RbSrTaO4 (P4/nmm) | DFT (r2SCAN) | atomic volume 15.5 Å^3/atom
NaB2AsO6 (P1) | DFT (r2SCAN) | atomic volume 11.4 Å^3/atom
RaTiO3 (Cmcm) | r²SCANh | atomic volume 18.7 Å^3/atom
Cs2AuOBr (C2221) | r²SCAN+rVV10 | atomic volume 31.3 Å^3/atom
P2Se2S (Cmc21) | vdW-DF3-opt2 | atomic volume 24.5 Å^3/atom
NaLiSb2O4 (P-1) | DFT (r2SCAN) | atomic volume 16.6 Å^3/atom
CrI2 (Immm) | r²SCAN+rVV10 | atomic volume 38.6 Å^3/atom; vs expt.: CrI2 (Cmc21): volume = 33.43 Å³/atom (diffraction)
Cs2KCl (P4/nmm) | DFT (PBE) | atomic volume 83.5 Å^3/atom